CdAl4Sb4S (11-20) surface (R3m, No. 160), d_slab = 4.3 Å | HSE06 hybrid DFT | calculated smallest valence-to-conduction band gap at the same k-point 2.390 eV
CdHg2ZnS4 (11-20) surface (P3m1, No. 156), d_slab = 8.1 Å | HSE06 hybrid DFT | calculated smallest valence-to-conduction band gap at the same k-point 2.224 eV
Ag2CdSiS4 (100) surface (I-42m, No. 121), d_slab = 11.0 Å | HSE06 hybrid DFT | calculated smallest valence-to-conduction band gap at the same k-point 2.111 eV [lab value: bulk Ag2CdSiS4 (Pmn21): band gap 2.56 eV (powder, diffuse reflectance)]
Ba2HgAsBi (100) surface (Cmc21, No. 36), d_slab = 9.5 Å | vdW-DF3-opt2 (remark: doubtful: the gap is so narrow that the bands may be crossed or inverted) | calculated smallest valence-to-conduction band gap at the same k-point 0.125 eV
ZnHfN2 (110) surface (I-42d, No. 122), d_slab = 6.6 Å | HSE06 hybrid DFT | calculated smallest valence-to-conduction band gap at the same k-point 2.203 eV
In2GaP2Sb (010) surface (Cm, No. 8), d_slab = 4.2 Å | GW (G0W0 from PBEsol) | calculated smallest valence-to-conduction band gap at the same k-point 2.810 eV
Cd2SnGeAs4 (I-42m), (100) surface, 14.7 Å film | HSE06 hybrid DFT | calculated smallest valence-to-conduction band gap at the same k-point 0.410 eV
InBr3 (C2/m, No. 12) | HSE06+D3 | calculated smallest valence-to-conduction band gap at the same k-point 3.951 eV
AgInHfS3 (Cmcm), (110) surface, 3.5 Å film | HSE06 hybrid DFT | calculated smallest valence-to-conduction band gap at the same k-point 0.803 eV
Ga2PSb (010) surface (Cm, No. 8), d_slab = 8.2 Å | PBEsol+D3(BJ) | calculated smallest valence-to-conduction band gap at the same k-point 1.327 eV
Tl4InI5, thin film exposing the (010) face, thickness ≈ 10 Å, Ag substituted for the outermost In | r2SCAN meta-GGA | calculated smallest valence-to-conduction band gap at the same k-point 2.317 eV
MgCdSSe (Pmc21, No. 26) | HISS | calculated smallest valence-to-conduction band gap at the same k-point 3.285 eV
KAuCl2 (010) surface (C2/m, No. 12), d_slab = 14.8 Å | HSE06 hybrid DFT | calculated smallest valence-to-conduction band gap at the same k-point 4.866 eV
NaHClBr (010) surface (Cm, No. 8), d_slab = 8.8 Å | GW (G0W0 from r2SCAN) (remark: doubtful) | calculated smallest valence-to-conduction band gap at the same k-point 8.229 eV
RhAl3S6 (11-20) surface (R-3, No. 148), d_slab = 9.0 Å | HSE06 hybrid DFT | calculated smallest valence-to-conduction band gap at the same k-point 1.542 eV
InSnI3 (0001) surface (R-3, No. 148), d_slab = 7.8 Å | DFT (PBEsol) | calculated smallest valence-to-conduction band gap at the same k-point 1.843 eV
KAs2 (C2/m), (110) surface, 13.7 Å film | DFT (PBEsol) | calculated smallest valence-to-conduction band gap at the same k-point 0.668 eV
Sn4PtS3Se7 (Cm, No. 8) | SCAN+rVV10 | calculated smallest valence-to-conduction band gap at the same k-point 1.176 eV
SrMgBiI (R-3m, No. 166), two-dimensional crystal, 1L | DFT-LDA | calculated smallest valence-to-conduction band gap at the same k-point 1.302 eV
ZrS2 (R-3m, No. 166), two-dimensional crystal, 2-layer-thick film | HISS | calculated smallest valence-to-conduction band gap at the same k-point 3.079 eV | directional harmonic mean hole mass ⟨1/m_h*⟩⁻¹ 0.285 mₑ
ZnPo (F-43m), (110) surface, 6.7 Å film | HSE06 hybrid DFT | calculated smallest valence-to-conduction band gap at the same k-point 1.699 eV
GaAlSSe2 (Cc), (010) surface, 17.2 Å film | PBEsol+D3(BJ) | calculated smallest valence-to-conduction band gap at the same k-point 1.991 eV
MgCdTe2 (010) surface (Cm, No. 8), d_slab = 9.2 Å | r2SCAN meta-GGA | calculated smallest valence-to-conduction band gap at the same k-point 2.473 eV
ZrTiO4 (001) surface (P21, No. 4), d_slab = 10.2 Å | HSE06 hybrid DFT | calculated smallest valence-to-conduction band gap at the same k-point 3.600 eV [lab value: bulk ZrTiO4 (alloy, Pbcn): band gap 3.65 eV (diffuse reflectance at room temperature)]
As2SSe2 (R-3m, No. 166), two-dimensional crystal, 2-layer-thick film | HSE06+D3 | calculated smallest valence-to-conduction band gap at the same k-point 1.219 eV
alpha-CuAlBr4 (P-42c), (101) surface, 10.0 Å film | r2SCAN meta-GGA | calculated smallest valence-to-conduction band gap at the same k-point 3.045 eV [lab value: bulk CuAlBr4 (P-42c): optical gap 4.39 eV (powder, diffuse reflectance onset)]
K2PbSnAs2 (11-20) surface (P3m1, No. 156), d_slab = 8.4 Å | DFT (PBEsol) | calculated smallest valence-to-conduction band gap at the same k-point 0.694 eV
lithium niobate-type MgTiO3 | HSE06 hybrid DFT | calculated smallest valence-to-conduction band gap at the same k-point 5.385 eV | directional harmonic mean hole mass ⟨1/m_h*⟩⁻¹ 1.913 mₑ [lab value: MgTiO3 (R-3): band gap 3.7 eV (298 K)]
MgB2S4 (100) surface (I4/m, No. 87), d_slab = 13.5 Å | HSE06 hybrid DFT | calculated smallest valence-to-conduction band gap at the same k-point 3.342 eV
KHSeO3 (110) surface (P-1, No. 2), d_slab = 10.0 Å | HSE06 hybrid DFT | calculated smallest valence-to-conduction band gap at the same k-point 5.682 eV
Hg5S2Se2Te (100) surface (I-4m2, No. 119), d_slab = 8.7 Å | vdW-DF3-opt2 | calculated smallest valence-to-conduction band gap at the same k-point 0.372 eV
Y2ScGaN4 (010) surface (C2/m, No. 12), d_slab = 8.1 Å | HISS+SOC | calculated smallest valence-to-conduction band gap at the same k-point 2.318 eV